Simulation summary

According to SevenNet-0 (machine-learned potential), FeCo2PtN (P4/mmm) has a lowest optical phonon frequency at Γ (imaginary shown as negative) of 90.54 1/cm.

According to PBEsol, Ag₂MgGeSe₂Te₂ (P1) has a density of 5.319 g/cm³, an average distance from each atom to its closest neighbor of 2.534 Å, an a-axis lattice constant of 7.390 Å, a lattice parameter b of 7.497 Å, a unit-cell parameter c of 8.651 Å and an avg. NN distance at the Mg site (3 neighbors) of 2.651 Å.

At the r2SCAN+D3(BJ) level, C₂H₆N₁₀O₂ (P1̄) shows an a-axis lattice constant of 4.758 Å, a lattice parameter b of 5.849 Å, a unit-cell parameter c of 6.714 Å, a density of 1.931 g/cm³, an average distance from each atom to its closest neighbor of 1.210 Å and a minimum first-shell distance around H of 1.047 Å. Measurements on it find a = 4.75, b = 5.893, c = 6.704 Å (single crystal, 153.15 K, single-crystal X-ray diffraction, on the paper's own axes).

At the LDA level, MgCdSe₂ (C2/m) (at the lattice parameters of MgPbSe₂) (remark: doubtful: the gap is so narrow that the bands may be crossed or inverted) shows a calculated direct gap E_g,dir of 0.350 eV.

At the PBEsol level, CaTaO₂ (C2/m) shows a density of states within about 0.4 eV of the Fermi energy of 0.278 states/eV per atom and a highest zone-center phonon frequency of the computed cell of 484.6 1/cm.

At the PET-OMAD-S (machine-learned potential) level, Ta₅WSi₈ (Amm2) (remark: without LO-TO splitting) shows a highest-frequency Γ mode without LO–TO splitting of 348 1/cm.

At the WC level, LiSbF6 (Fm-3m) shows a m_e* of 1.06 m_e.

According to rev-vdW-DF2, InGa₂TeSe₂ (P3m1) (+2% (0001) biaxial strain) has an E_strained − E_unstrained of 5.365 meV atom⁻¹ and a direction-averaged in-plane stress σ_ip (positive for tension) of 1.512 GPa.

According to r2SCAN, Hf₃Zr₃RuSb₂ (P6̄2m) has a density of states within about 0.2 eV of the Fermi energy of 0.870 states/eV per atom.

At the PBEsol level, Ca₃Cu₇MgZn (R3̄m) (100% unlike-species pairs, R3̄m ordering) shows an average volume per atom of 16.5 A^3/atom.

At the rev-vdW-DF2 level, HfPtS3Te (P3m1) (on the lattice of TiPtS3Te) shows a density of states within about 0.2 eV of the Fermi energy of 0.231 states/eV per atom.

At the HSE06 level, Al3SiCP2N (P1) shows an E_form of -0.46 eV/atom.

According to HSE06, InAt (Fm3̄m) has a m_e* of 0.22 m_e.

At the PBEsol level, Zr₄RhMn (I422) shows an average volume per atom of 18.9 A^3/atom.

According to HSE06, lithium gallium diselenide (P4̄m2) has a m_e* of 0.19 m_e.

At the LDA level, VO2 (P21/c) shows a magnetization M of 0.33 μB per atom.